DFT results

Task: estimate the r²SCAN-L result for Ag2VPO6 (C2/m) (8 GPa).
Answer: calculated smallest direct gap 1.814 eV

Task: estimate the rVV10 result for C3BrN (P21/m) (3 GPa) (remark: without LO-TO splitting).
Answer: ω_max(Γ) 2238 cm-1

Task: estimate the HSE06 hybrid DFT result for the Ta-Nb-Cu-Ag compound TaNbCu3Ag3 (P4mm).
Answer: V/N 15 Å^3/atom

Task: estimate the r²SCAN+rVV10 result for gamma′-Co4N (-1.5% biaxial strain parallel to (111)).
Answer: V/N 10 Å^3/atom

Task: estimate the DFT-LDA result for TlPF6 (R-3m).
Answer: V/N 13 Å^3/atom
When TlPF6 (Pa-3) is measured, the volume is 15.64 Å³/atom (diffraction).

Q: What does r2SCAN meta-GGA give for cesium gold selenide (CsAuSe3) (C2/c) (+1.2% [001]/[010] shear strain)?
A: The frequency of the lowest Γ-point optical mode (negative values denote imaginary frequencies) is 15.47 cm-1.

Q: What does r2SCAN meta-GGA give for the Zr-Ru compound Zr4Ru (I4/m)?
A: The formation energy from the elements is -0.3 eV atom⁻¹.

Task: estimate the WC result for the Ti-Ta-Mo compound TiTa4Mo (C2/m) (uniaxially strained by +1.5% along [100]).
Answer: D(E) averaged from about 0.2 eV below to about 0.2 eV above E_F 1.348 states/eV per atom